Computed values

Ba2F2ClI in P4mm, +1% uniaxial strain along [110] by GGA-PBE → calculated VBM–CBM gap 4.5 eV
MoNi₆Si₆ in P6/mmm, ε_biax = -1.2% in the (0001) plane by GGA-PBE → lowest zone-center optical phonon frequency (negative if imaginary) -68.24 cm^-1
MgP₂S₆Sn, free-standing 2D crystal by GGA-PBEsol → directionally averaged hole effective mass (harmonic mean) 0.788 mₑ
CaO₇Sr₂Ti₂ in I4mm by GGA-PBE → average electron effective mass 0.61 mₑ
Bi₂SeTe₂, free-standing 2D crystal by LDA (remark: doubtful) → electron affinity χ 5.0 eV
Cl₂MnS₄Sc₂ in I4/mmm, under +1.5% shear between [110] and [001] by LDA → D(E) averaged from about 0.2 eV below to about 0.2 eV above EF 0.512 states/eV per atom, maximum local spin moment 3.641 μB, E(ε) − E(0) -6.436 meV per atom, shear stress component -0.155 GPa
CdF₆LiNi in P3̄1c by r²SCAN → calculated band gap on the k-point mesh, which may exceed the true gap (0 if below 0.1 eV) 0.90 eV
MnFePtCo in P4mm, -4.5% uniaxial strain along [001], other dimensions held by CHGNet 0.3.0 (machine-learned potential) → E(ε) − E(0) 11.74 meV per atom, uniaxial stress σ (positive in tension) -5.945 GPa
ordered Rb₀.₅K₀.₅AlH₄ in Cmmm by rVV10 → heat of formation -0.2 eV per atom
Be in P63/mmc by r²SCAN+rVV10 → average volume per atom 8 Å^3/atom; vs experiment: volume 8.11 Å³/atom (diffraction)
O₆Pb₂SnTi in P4/mmm by mBJ → average electron effective mass 0.98 mₑ
Y2SbTe2S in P-3m1 by LDA → D(E) averaged from about 0.2 eV below to about 0.2 eV above EF 0.550 states/eV per atom
ordered Sn₀.₂₅Ge₀.₇₅ in P3m1, under +1.5% shear between [11̄00] and [0001] by GGA-PBE → calculated VBM–CBM gap 0.0 eV
orthorhombic perovskite CrLaO₃ by SevenNet-l3i5 (machine-learned potential) (remark: not the ground state) → lowest zone-center optical phonon frequency (negative if imaginary) 82.59 cm^-1
CaMn₃O₆Pt in R3̄c by r²SCAN → calculated band gap on the k-point mesh, which may exceed the true gap (0 if below 0.1 eV) 1.83 eV
F₄Sn in I4/mmm by LDA → average electron effective mass 0.54 mₑ
Hf2VTiN4 in Cmmm by PET-OMat-S (machine-learned potential) → shear modulus (VRH average) 132.9 GPa, Young's modulus E in the Hill approximation 337.8 GPa, Poisson's ratio (Hill) 0.271, longitudinal sound velocity vl (polycrystalline) 6.514 km/s, vt (polycrystal) 3.650 km/s, elastic Debye temperature θD 549.7 K
ordered InP₀.₄As₀.₆ in R3m by GFN1-xTB (tight binding) → shear modulus (VRH average) 17.36 GPa, Young's modulus E in the Hill approximation 47.40 GPa, C11 85.75 GPa, C12 47.48 GPa, C13 42.30 GPa, C33 91.39 GPa
ScMnO3 in R-3c by RPBE → D(E) averaged from about 0.2 eV below to about 0.2 eV above EF 0.115 states/eV per atom, near-EF spin polarization 99.97 %, maximum local spin moment 3.676 μB; vs experiment: ScMnO3 (hexagonal, P63cm): ordered moment 4 μB (for Mn, 4.2 K, approximate)
CaMgFeH6 in F-43m by r²SCAN → average volume per atom 8 Å^3/atom
NaSbO3 in P4/mbm by r²SCAN (remark: doubtful) → directionally averaged hole effective mass (harmonic mean) 1.270 mₑ
Al6Te3Se2S, sheet by PBE+D3(BJ) → calculated VBM–CBM gap 1.2 eV
Ba3O2Se in I4/mmm by GGA-PBEsol → lowest zone-center optical phonon frequency (negative if imaginary) -124.8 cm^-1
Mn₃Pt in P6₃/mmc by LDA → average volume per atom 11 Å^3/atom; vs experiment: Mn3Pt (Pm-3m): volume 14.08 Å³/atom (diffraction)